Simulation summary

When AlSiS [R-3m] is calculated with HSE06, the computed bandgap energy is 1.53 eV. We ran DD-PBE0 on GaO [Immm] (+3% biaxial strain in the (001) plane) and found that its computed bandgap energy is 2.92 eV. We ran HSEsol on PbSnO3 [R-3] (at 9 GPa) and found that its computed bandgap energy is 3.39 eV. As measured, PbSnO3 (Fd-3m) at ambient pressure has a band gap of 2.8 eV (powder, UV-vis diffuse reflectance). We ran r2SCAN+SOC on FrKF2 [R-3m] (-3.6% biaxial strain in the (0001) plane, other dimensions held) and found that its computed bandgap energy is 5.95 eV. When LiMgPtAs [F-43m] (on the lattice of LiMgPtSb) is calculated with r2SCAN, the computed bandgap energy is 0.00 eV. We ran HSE06 on Heusler YCu2In and found that its computed bandgap energy is 0.00 eV. We ran HSE06 on La3Cd [Pm-3m] and found that its computed bandgap energy is 0.00 eV. When Al2B3N4As [Imm2] is calculated with HSE06, the computed bandgap energy is 1.28 eV. When ordered YHg0.75Zn0.25 [P4/mmm] (at 8 GPa) is calculated with HSE06, the computed bandgap energy is 0.00 eV. We ran HSE06 on ordered Ta0.5Nb1.5CN [P-6m2] and found that its computed bandgap energy is 0.00 eV. When In2O3 [P63/mmc] (at 4 GPa) is calculated with HSE06, the computed bandgap energy is 2.33 eV. Experiment gives In2O3 (bixbyite) at ambient pressure a band gap of 2.9 eV (direct, dipole-forbidden). When RbKNb2O6 [R3m] is calculated with HSE12s, the computed bandgap energy is 4.04 eV. We ran HSE06 on Lu2InSn3O6 [C2/m] (-1% biaxial strain in the (010) plane) and found that its computed bandgap energy is 0.00 eV. When Ga2AlNAs2 [Cm] is calculated with HSEsol, the computed bandgap energy is 0.00 eV. We ran PBEsol on Ba3PdO4 [I4/mmm] and found that its computed bandgap energy is 2.12 eV. When PdSiS3 [C2/m] (-2.25% uniaxial strain along [010]) is calculated with rVV10, the computed bandgap energy is 1.05 eV.